First-principles data

[rVV10] CI2Se4 in Pna21, No. 33, at 4 GPa: calculated minimum direct energy gap = 1.003 eV
[hybrid DFT (HSE06)] MgCu2TiO4 in I-4, No. 82: calculated minimum direct energy gap = 2.103 eV, hole effective mass (harmonic mean over directions) = 3.339 mₑ
[HSE12] SrSn3Ti4O12 in Amm2, No. 38: calculated minimum direct energy gap = 2.737 eV
[r2SCANh] NOCl in Pnma, No. 62, at 1 GPa: calculated minimum direct energy gap = 2.804 eV
[B3PW91] C4H9N5 in C2/c, No. 15: calculated minimum direct energy gap = 7.303 eV
[DFT (r2SCAN)] RbCO in I4/mmm, No. 139: calculated minimum direct energy gap = 2.801 eV
[hybrid DFT (HSE06)] PbLaAlS4 in P21/m, No. 11: calculated minimum direct energy gap = 3.186 eV
[hybrid DFT (HSE06)] SnSi4 in I-4m2, No. 119, +2% biaxial strain in the (001) plane, other dimensions held: calculated minimum direct energy gap = 0.848 eV
[GLLB-SC] Zr3GeO8 in I-42m, No. 121, at 4.5 GPa: calculated minimum direct energy gap = 7.367 eV
[hybrid DFT (HSE06)] Al2NbVO8 in Pmma, No. 51: calculated minimum direct energy gap = 4.662 eV
[SOGGA] t-LaVO4, +1% uniaxial strain along [100]: calculated minimum direct energy gap = 3.062 eV
[hybrid DFT (HSE06)] MgHg2Zn2Te5 in Imm2, No. 44: calculated minimum direct energy gap = 1.139 eV
[DFT-PBEsol] SrCaPb2Te4 in Imma, No. 74: calculated minimum direct energy gap = 1.806 eV
[DFT (r2SCAN)] In3Al2P4As in R3m, No. 160: calculated minimum direct energy gap = 1.286 eV
[hybrid DFT (HSE06)] ZnGa2S2TeSe in P1, No. 1, -0.8% uniaxial strain along [001]: calculated minimum direct energy gap = 2.497 eV, median energy of optical excitations = 6.325 eV, E_strained − E_unstrained = 0.419 meV/atom, uniaxial stress σ (positive in tension) = -0.615 GPa
[DFT (r2SCAN)] beta-Al2TiO5 in Cmcm, No. 63, +1.2% biaxial strain in the (001) plane: calculated minimum direct energy gap = 3.636 eV
[optPBE-vdW] AuBiO2 in P63/mmc: calculated minimum direct energy gap = 1.574 eV
[r2SCANh] Cs2LiNF6 in Fm-3m, No. 225: calculated minimum direct energy gap = 4.090 eV
[r2SCAN50] C18H14O2Se2 in P-1, No. 2, +1.5% biaxial strain in the (001) plane: calculated minimum direct energy gap = 4.042 eV
[B3PW91] naphthalene (C10H8), at 1.5 GPa: calculated minimum direct energy gap = 4.269 eV; vs measured: C10H8 (P21/c) at ambient pressure: optical gap = 3.9 eV (lowest singlet exciton)
[GW (G0W0 from r2SCAN)] NaLiSc2S4 in P3m1, No. 156, at 4 GPa: calculated minimum direct energy gap = 4.037 eV
[SCAN0] CuPO3 in P42/mnm, No. 136: calculated minimum direct energy gap = 3.280 eV
[GW (G0W0 from PBEsol)] zinc-blende GaN in F-43m, No. 216: calculated minimum direct energy gap = 2.914 eV; vs measured: band gap = 3.3 eV (zincblende, 0 K, direct)
[HSE12s] Cd2Zn4S3Se3 in P3m1, No. 156: calculated minimum direct energy gap = 1.849 eV